| formula | symmetry | case | theory | remark | result | lab value |
|---|---|---|---|---|---|---|
| 2H-WSSe | P63mc | - | PBE+D3(BJ) | - | electron effective mass m* 0.47 m_0 | - |
| Bi2Sb2Se3Te3 | Cm, No. 8 | 2D slab, 1-layer | HSE06@PBE | - | computed band gap 1.21 eV | - |
| PbK2PBr | Cmmm, No. 65 | - | PBE+D3 | doubtful: the k-mesh, or the interpolation on it, may be too coarse | average volume per atom 35.7 Å^3/atom | - |
| Ge2SeTe | P21/m, No. 11 | 2D slab, 1-layer | r2SCAN+rVV10 | - | ⟨dNN⟩ 2.602 angstrom; vertical distance between the top and bottom atoms 2.988 angstrom; unit cell dimension a 4.030 angstrom; b lattice parameter 8.829 angstrom | - |
| CuBa2O2Cl | R-3m, No. 166 | neutral chlorine vacancy, 24-atom supercell | PBE+D3 | - | cell spin magnetic moment 1 Bohr magnetons; largest local magnetic moment (spin contribution) 0.013 Bohr magnetons | - |
| Ta2PdN3Br3 | Cm, No. 8 | 2D slab, 1-layer | PBE+D3(BJ) | - | computed band gap 0.87 eV | - |
| Sn2GeSe6 | P-31m, No. 162 | 2D slab, 1-layer | HSE06@PBE | - | computed band gap 1.04 eV | - |
| ZrMoN2 | P-6m2 | neutral Zr vacancy, 36-atom cell, from the pure elements | GGA-PBEsol | - | E_f 1.62 eV | - |
| karrooite (MgTi2O5) | Cmcm | - | TPSS | doubtful: it includes the strain energy of another functional's geometry | E_f -3.03 eV per atom | formation enthalpy -2508 kJ/mol (powder, 298 K, quoted from thermochemical tables) |
| NiCo2Ge | Fm-3m, No. 225 | (110) slab, t_film = 7.9 Å | GGA-PBEsol | - | E_vac − EF 4.94 eV | - |
| GeSi5N8 | R-3m | C substituting for N (next to 4 Si), 1 in 16 | HSE06+D3(BJ) | - | computed max. energy gap near EF 1.613 eV; computed gap between the highest occupied and lowest unoccupied levels 0.000 eV; largest local magnetic moment (spin contribution) 0.355 Bohr magnetons | - |
| MgHgZnTe3 | P3m1 | (11-20) surface, 11.2 Å film | GGA-PBEsol | - | electron affinity (EA) 3.97 eV | - |
| ZnCdMgO3 | P21/m, No. 11 | - | GGA-PBEsol | - | E_f -1.71 eV per atom | - |
| yttrium oxide chloride | P4/nmm, No. 129 | - | DFT-LDA | - | average volume per atom 15.8 Å^3/atom | volume 16.75 Å³/atom (diffraction) |
| InSb | P3m1 | - | r2SCANh | - | computed max. energy gap near EF 0.330 eV; computed gap between the highest occupied and lowest unoccupied levels 0.330 eV | InSb (ZnS type, F-43m): band gap 0.17 eV (298 K) |
| Na2CeYSe4 | C2/m | - | SevenNet-0+D3(BJ) (machine-learned potential) | - | lowest zone-center optical phonon frequency (negative if imaginary) 61.97 cm⁻¹ | - |
| B2 MgAu | Pm-3m | - | PET-MAD-S 1.6 (machine-learned potential) | - | bulk modulus K 76 GPa | - |
| BiSb3Se2Te4 | Cm, No. 8 | - | vdW-DF | - | computed gap between the highest occupied and lowest unoccupied levels 0.168 eV | - |
| Ca4F6BrCl | Pm, No. 6 | - | GGA-PBE | doubtful: it includes the strain energy of another functional's geometry | E_f -3.46 eV per atom | - |
| PbSbAsO6 | P-31c | - | SevenNet-l3i5 (machine-learned potential) | - | E_f -1.34 eV per atom | - |
| TiO2(B) | C2/m | (001) surface, 6.3 Å film | GGA-PBEsol | - | electron affinity (EA) 4.40 eV | TiO2 (phase not stated): electron affinity 3.9 eV |
| nickel | - | thin (10-10)-oriented layer, t ≈ 9 Å, outermost Ni atoms replaced with Pt | GGA-PBE | - | density of electronic states g(E) within roughly 0.2 eV on either side of the Fermi level 1.740 states/eV per atom; near-EF spin polarization -65.26 %; largest local magnetic moment (spin contribution) 0.735 Bohr magnetons | - |
| ScNb3Re2 | Cm | Ti substituting for Sc, 1 in 6 | GGA-PBE | - | unit cell dimension a 9.290 angstrom; b lattice parameter 5.293 angstrom; lattice constant c 5.465 angstrom; average distance from the dopant site to its 16 nearest neighbors 3.163 angstrom; volume change per atom -0.505 % | - |
| AuCd | - | (11-20) film, about 8 Å thick, with In for the outermost Cd | GGA-PBE | - | E_vac − EF 4.24 eV | - |
| Mg2Cu3Si | P63/mmc | (10-10) surface, 8.6 Å film | GGA-PBEsol | - | surface formation energy 1.38 J/m^2 | - |
| MoWSe3Te | C2/m, No. 12 | - | rev-vdW-DF2 | - | average volume per atom 21.8 Å^3/atom | - |
| OsZrP | P31m, No. 157 | substitutional selenium on the phosphorus site (next to 6 Os and 3 Zr), substituted fraction x = 1/9 | RPBE | doubtful: it includes the strain energy of another functional's geometry | substitution energy E_sub 1.98 eV | - |
| Al2CuCoRu2 | Cmmm, No. 65 | (100) slab, t_film = 8.2 Å | r2SCAN meta-GGA | doubtful | E_vac − EF 4.60 eV | - |
| Ge2ZrTiO8 | C222, No. 21 | - | GGA-PBEsol | - | E_f -2.48 eV per atom | - |
| C38-type manganese aluminum germanide | - | (100) slab, t_film = 7.7 Å | GGA-PBEsol | - | magnetic moment per atom 0.81 μB/atom | - |
| rutile GeO2 | P42/mnm | - | GLLB-SC | - | computed band gap 3.81 eV | band gap 4.6 eV (rutile, single crystal, spectroscopic ellipsometry) |
| cadmium metatitanate | R3c, No. 161 | - | GGA-PBEsol | - | average volume per atom 11.2 Å^3/atom | CdTiO3 (Pna21): volume 11.03 Å³/atom (diffraction) |